Calculated properties

Compound; Space group; System; Theory; Remark; Volume [Å³ per atom]; lab value
CoNiCu; P3m1; -; PBEsol; -; 11; -
Sn2GeTe3; C2/c; -; r2SCAN; -; 30; -
FeMn; Pmma; -; r2SCAN; doubtful; 10; -
Cd2ZnS2Te; P3m1; -1.5% uniaxial strain along [1-100]; PBEsol; -; 26; -
Ge10Sn3SiC2; Cm; +3.6% uniaxial strain along [010]; PBEsol; -; 22; -
Na4NiO4; C2/m; -; PET-OMat-S (machine-learned potential); -; 14; -
Y4N3; R-3m; at 16 GPa; PBEsol; -; 15; -
Ag3Rh3Cu6Al4; Cm; -; MACE-MPA-0 (machine-learned potential); -; 14; -
Al2TeSe; P3m1; -; r2SCAN+D3(BJ); -; 28; -
C16H11ISe; P1; -; r2SCAN+D4; -; 12; -
U2Hf; P6/mmm; -; HSE03; -; 20; -
Nb3SnS5Se3; P3m1; at 1.5 GPa; GFN1-xTB (tight binding); -; 17; -
La3Y2AlO9; P3m1; -; PBEsol; -; 14; -
Hf5PbSe8; C2/m; -; r2SCAN+rVV10; -; 23; -
In3PAs2; I-4m2; -; LAK; -; 29; -
TiCo2NiSi4; Pm; -; SevenNet-0 (machine-learned potential); -; 13; -
Sr3MnN3; P6_3/m; -; PBEsol; -; 19; -
Sn2Sb2Te3S2; Cm; -4.5% biaxial strain in the (100) plane; LDA; -; 27; -
Ga3P2As; Immm; -; GFN1-xTB (tight binding); -; 19; -
URhP2; P4/nmm; -; PET-OMat-S (machine-learned potential); -; 17; -
boron triiodide; P6_3/m; at 4 GPa; PET-OMat-S+D3(BJ) (machine-learned potential); -; 30; BI3 (P63/m) at ambient pressure: volume 38.96 Å³/atom (diffraction)
TaNb5P6; Amm2; -3% biaxial strain in the (100) plane; PBEsol; -; 15; -
Cu2TiSe2Te; Imm2; -; r2SCAN+rVV10; -; 23; -
TaPt; Pmma; -; r2SCAN; -; 16; -